First-principles data

Q: What does HSE06+D3 give for C6H5BrN2 (P-1) (under 2 GPa)?
A: The unit cell dimension a is 6.063 Å, the b lattice parameter is 7.397 Å, the cell parameter along the c axis is 7.957 Å, the density ρ is 2.008 g/cm³, the mean distance to the closest neighbouring atom is 1.180 Å and the shortest Br–X distance (X in the first shell) is 2.078 Å.

Task: estimate the HSE06+BSE result for CdMg3S4 (Pmm2).
Answer: median optical transition energy 6.045 eV

Task: estimate the DFT-r2SCAN result for WO3 (P4/nmm).
Answer: mean atomic volume 14.0 Å^3/atom
In experiments on it, the volume is 13.83 Å³/atom (diffraction).

Task: estimate the DFT-HSE06 result for CaTl2Bi2 (I4/mmm).
Answer: computed bandgap 0.00 eV

Q: What does rVV10 give for Ir2RhCo4Ni (P4/mmm)?
A: The electronic density of states near the Fermi level (within about 0.2 eV) is 1.718 states/eV per atom, the spin polarisation of the electronic states near the Fermi level is -3.71 % and the largest on-site spin moment is 1.421 μ_B.

Q: What does vdW-DF2 give for Lu2RhCuGe4 (Amm2) (at the lattice parameters of La2RhCuGe4)?
A: The electronic density of states near the Fermi level (within about 0.2 eV) is 0.338 states/eV per atom.

Task: estimate the CHGNet 0.3.0 (machine-learned potential) result for AlB2-type hafnium diboride (P6/mmm) (+3% strain along the [0001] axis, no transverse cell relaxation).
Answer: ΔE vs. the undeformed cell 9.458 meV atom⁻¹ and uniaxial normal stress (compression negative) 9.434 GPa

Q: What does DFT (LDA) give for InCrFCl2 (P4/mmm) (120° spiral spin structure)?
A: The largest on-site spin moment is 2.920 μ_B and the relative energy (ferromagnetic start = 0) is -6.283 meV per Cr atom.

Task: estimate the SevenNet-l3i5 (machine-learned potential) result for RuFe2Al3 (P4/mmm) (remark: without LO-TO splitting).
Answer: highest phonon wavenumber at q = 0 (without LO–TO splitting) 349 cm-1

Task: estimate the DFT (LDA) result for Y2MnNi4As3 (P-4m2).
Answer: electronic density of states near the Fermi level (within about 0.2 eV) 0.648 states/eV per atom, spin polarisation of the electronic states near the Fermi level 1.80 % and largest on-site spin moment 2.939 μ_B

Task: estimate the DFT-r2SCAN result for HfTiAu8Zn6 (Cmmm) (uniaxially strained by +2.4% along [100]).
Answer: unit cell dimension a 6.948 Å, b lattice parameter 12.98 Å, cell parameter along the c axis 5.792 Å, density ρ 13.95 g/cm³, mean distance to the closest neighbouring atom 2.746 Å and shortest Au–X distance (X in the first shell) 2.714 Å

Q: What does DFT-PBEsol give for Rh2CoPtAl4 (R-3m)?
A: The elastic tensor component C12 is 152.7 GPa, the elastic tensor component C13 is 126.1 GPa, the elastic tensor component C33 is 353.5 GPa, the elastic tensor component C44 is 48.90 GPa, the ν_VRH is 0.371 and the polycrystalline P-wave velocity is 5.533 km s⁻¹.

Q: What does MS2 give for Ag7Cu (P4/mmm)?
A: The electronic density of states near the Fermi level (within about 0.2 eV) is 0.277 states/eV per atom.

Q: What does r2SCAN+D3(BJ) give for In5Ga3Se8 (P3m1) (uniaxially strained by -1% along [11-20])?
A: The computed bandgap is 0.95 eV.

Task: estimate the TASK result for Na2LiSbSe4 (I-4).
Answer: direction-averaged hole mass m_h (harmonic mean) 1.069 m₀

Q: What does DFT (LDA) give for Nb3Cr5C4 (P4mm) (in the ferromagnetic phase) (remark: doubtful: it includes the strain energy of another functional's geometry)?
A: The heat of formation is -0.25 eV atom⁻¹.